{"compound": "BiSbS4", "space_group": "Cm, no. 8", "method": "r²SCAN+D3(BJ)", "atomic volume [A^3/atom]": 23.8}
{"compound": "TiCu3Al2 intermetallic", "space_group": "P63/mmc, no. 194", "method": "EAM (force field)", "remark": "doubtful: it relaxed to a cell whose proportions differ from the given one's by over 8%", "atomic volume [A^3/atom]": 14.7}
{"compound": "Fe4Si7Ge", "space_group": "Imm2, no. 44", "method": "DFT-HSE06", "atomic volume [A^3/atom]": 14.4}
{"compound": "hcp In", "method": "DFT-PBEsol", "atomic volume [A^3/atom]": 25.7, "measured": "In (I4/mmm): volume = 25.49 Å³/atom (diffraction)"}
{"compound": "AgInSO", "space_group": "P2/m", "method": "PBE0", "atomic volume [A^3/atom]": 17.8}
{"compound": "CaCu3Si2Ge2O12", "space_group": "C2/m, no. 12", "method": "GAM", "atomic volume [A^3/atom]": 9.4}
{"compound": "HfTi5Co4Li6 intermetallic", "space_group": "Amm2, no. 38", "method": "DFT-r2SCAN", "atomic volume [A^3/atom]": 14.9}
{"compound": "In5GaN2As4", "space_group": "Cm", "method": "PET-OMAD-S (machine-learned potential)", "atomic volume [A^3/atom]": 22.6}
{"compound": "gold indium telluride (AuInTe4)", "space_group": "P-1, no. 2", "method": "MACE-MPA-0 (machine-learned potential)", "atomic volume [A^3/atom]": 30.6}
{"compound": "Ge3Si2", "space_group": "Imm2, no. 44", "method": "GFN1-xTB (tight binding)", "atomic volume [A^3/atom]": 23.4}
{"compound": "Y2Rh2Zn intermetallic", "space_group": "C2/c, no. 15", "method": "DFT-PBEsol", "atomic volume [A^3/atom]": 19.3}
{"compound": "yttrium neptunium antimonide (YNp3Sb4)", "space_group": "Pm-3m, no. 221", "method": "PET-OMat-S (machine-learned potential)", "atomic volume [A^3/atom]": 30.5}
{"compound": "Sc10Ag8TlCd intermetallic", "space_group": "I4/mmm, no. 139", "method": "PET-MAD-S 1.6 (machine-learned potential)", "atomic volume [A^3/atom]": 20.5}
{"compound": "Ba3SrIr2O9", "space_group": "P-3m1", "method": "MACE-MPA-0 (machine-learned potential)", "atomic volume [A^3/atom]": 16.6}
{"compound": "La2Au intermetallic", "space_group": "Pnma, no. 62", "method": "DFT-r2SCAN", "atomic volume [A^3/atom]": 30.6}
{"compound": "niobium nickel silicide (NbNiSi)", "space_group": "Pnma, no. 62", "method": "DFT-r2SCAN", "atomic volume [A^3/atom]": 13.4}